Calculated properties

- α-quartz GeO2: PBE0 computed band gap 6.06 eV; vs experiment: band gap = 6.6 eV (hexagonal, quartz type)
- CrO3 in Ama2: r2SCAN+rVV10 (remark: doubtful: the k-points may have missed a band edge, or a crossing of bands) electron band mass 5.58 m_e
- MgS in P63mc, -2.25% biaxial strain in the (11-20) plane, other dimensions held: DFT-PBEsol computed band gap 3.48 eV
- ordered AlP0.5As0.5 in No. 160: DFT (LDA) electron band mass 0.32 m_e
- orthorhombic perovskite KNbO3: DFT-PBE computed band gap 1.99 eV
- Ta2O5 in No. 65, uniaxial [001] strain of +3%: DFT (LDA) computed band gap 1.92 eV; vs experiment: unstrained Ta2O5 (phase not stated): band gap = 4.2 eV (300 K)
- Mg3Sb2 in P-3m1, -2.25% biaxial strain in the (0001) plane, other dimensions held: DFT-r2SCAN lowest optical-branch frequency at the BZ center (negative for an imaginary mode) 83.00 1/cm
- MnFeBr4, sheet, +1% uniaxial strain in its plane, at right angles to a shortest lattice vector: RPBE electronic density of states at the Fermi level N(EF) 0.840 states/eV per atom, spin polarization ratio near the Fermi energy -100 %, largest local spin magnetic moment μ_spin 4.359 μ_B
- HfCoGa5 in No. 123, +1% (001) biaxial strain: optB88-vdW density of states within about 0.2 eV of the Fermi energy 0.399 states/eV per atom, E_strained − E_unstrained 1.833 meV atom⁻¹, avg. in-plane stress (+ = tension) 1.711 GPa
- ZrFe6Ge6 in No. 191, -1.2% (11-20) biaxial strain: DFT-r2SCAN out-of-plane strain normal to (11-20) 0.598 %
- SrPbPI in Pmm2, on the lattice of SrPbAsI: PBE+D3 (remark: doubtful: the gap is so narrow that the bands may be crossed or inverted) computed band gap 0.04 eV
- ZrCr2MoN4 in No. 156, P3m1-ordered, unlike-pair fraction 12%: DFT (LDA) (remark: not the ground state) cell volume per atom 9.2 Å³/atom
- AlB3N4 in No. 25: vdW-DF-C09 electron band mass 0.81 m_e
- ordered Ga0.5Al0.5Bi in No. 156, +2% (0001) biaxial strain: DFT-PBEsol cell volume per atom 32.8 Å³/atom
- HfTe2 in No. 164: DFT (LDA) density of states within about 0.2 eV of the Fermi energy 0.305 states/eV per atom, mean magnitude of the group velocity on the Fermi surface 5.516 10⁵ m/s
- ordered Si0.5Ge0.125Sn0.375 in No. 8: DFT-r2SCAN ΔHf 0.15 eV/atom
- GeBi3SbTe7 in No. 156, +2.4% (0001) biaxial strain, out-of-plane dimension fixed: HSE06@PBE computed band gap 0.80 eV
- NaFe2O3 in No. 164, uniaxial [1-100] strain of -0.75%: MACE-MPA-0 (machine-learned potential) (remark: not the ground state) cell volume per atom 11.1 Å³/atom; vs experiment: unstrained NaFe2O3 (P-3m1): volume = 10.42 Å³/atom (diffraction)
- CuAu-ordered Ga0.5Al0.5N: PW91 computed minimum direct energy gap 2.659 eV
- Cd4Hg2SSe5 in No. 156: PET-OMAD-S (machine-learned potential) lowest optical-branch frequency at the BZ center (negative for an imaginary mode) 17.93 1/cm
- HfNiSi in F-43m: DFT-PBE K0 150 GPa
- NaBiO2 in No. 15: DFT-PBE electron band mass 0.43 m_e
- CdSiCO in No. 156: MACE-MPA-0 (machine-learned potential) cell volume per atom 14.0 Å³/atom
- ordered Mg0.5Zn0.5O in No. 156, +1.2% (0001) biaxial strain: PET-OMAD-S (machine-learned potential) E_strained − E_unstrained 2.038 meV atom⁻¹, avg. in-plane stress (+ = tension) 2.254 GPa